First-principles data

[r2SCAN meta-GGA] TaNbAs2 (space group Imm2, no. 44), (001) biaxial strain, ε = -1%: energy relative to the unstrained cell = 3.672 meV/atom, mean in-plane stress, positive in tension = -3.305 GPa
[vdW-DF-cx] LaNiAl2 (space group Cmmm, no. 65), (001)-plane biaxial strain: +1.5%, cell clamped out of plane: density of states within about 0.2 eV of the Fermi level = 0.795 states/eV per atom
[PBE+D3(BJ)] W4S7Se (space group P3m1, no. 156), shear strain of +5.4% between the [1-100] and [0001] directions: mean distance to the nearest neighbour = 2.416 Å, shortest distance from S to its first shell of neighbours = 2.401 Å, longest distance from S to its first shell of neighbours = 2.413 Å
[PET-OMat-S (machine-learned potential)] ferruccite (sodium tetrafluoroborate) (space group Cmcm, no. 63), (001) biaxial strain, ε = +1%: energy relative to the unstrained cell = 0.381 meV/atom, mean in-plane stress, positive in tension = 0.471 GPa
[EAM (force field)] Co3Pt3Ni2 (space group R3m): volume = 12.6 Å³ per atom
[r2SCAN meta-GGA] RhCo (space group P-6m2, no. 187), (11-20) biaxial strain, ε = +1.5%: density of states at the Fermi level = 0.746 states/eV per atom, mean Fermi velocity = 4.790 10⁵ m/s, spin polarisation near the Fermi level = -52.30 %, largest spin moment on one atom = 2.193 μB
[DFT-LDA] Ti2S3Te (space group P3m1), on the lattice of Mo2S3Te: largest spin moment on one atom = 0.018 μB
[GGA-PBE] Suzuki-type Li6MgCl8 (space group Fm-3m): volume = 18.8 Å³ per atom
[DFT-LDA] 4H-Ge (space group P63/mmc), started as P63/mmc: shear modulus (Hill average) = 55.25 GPa, Young's modulus (Hill average) = 132.6 GPa, elastic constant C11 = 153.3 GPa, elastic constant C12 = 38.65 GPa, elastic constant C13 = 26.87 GPa, elastic constant C33 = 170.8 GPa; vs measured: Ge (Fd-3m): shear modulus = 55.3 GPa, Young's modulus = 132 GPa
[DFT-LDA] Co3NiSiSn (space group P3m1, no. 156) (remark: doubtful: it includes the strain energy of another functional's geometry): formation energy = -0.22 eV per atom
[LDA+SOC] Ti3NbSi4 (space group Pmmm, no. 47): density of states within about 0.2 eV of the Fermi level = 0.615 states/eV per atom
[GGA-PBE] SnS (tin monosulfide) (space group Pnma, no. 62): computed band gap = 0.92 eV; vs measured: band gap = 1.1 eV (herzenbergite, indirect)
[DFT-LDA] CsBiRe2O8 (space group P-3m1, no. 164), (0001) biaxial strain, ε = -1.5%: density of states within about 0.4 eV of the Fermi level = 0.423 states/eV per atom
[r2SCAN meta-GGA] Zn5Hg2SeTe6 (space group Imm2): hole mass (harmonic mean over directions) = 0.367 m_e
[HSE06@PBE] cubic calcium hafnate: computed smallest direct gap = 5.760 eV
[PET-MAD-S 1.6 (machine-learned potential)] cubic perovskite lanthanum titanium trioxide, (001) biaxial strain, ε = -2.4%: energy relative to the unstrained cell = 17.27 meV/atom, mean in-plane stress, positive in tension = -10.02 GPa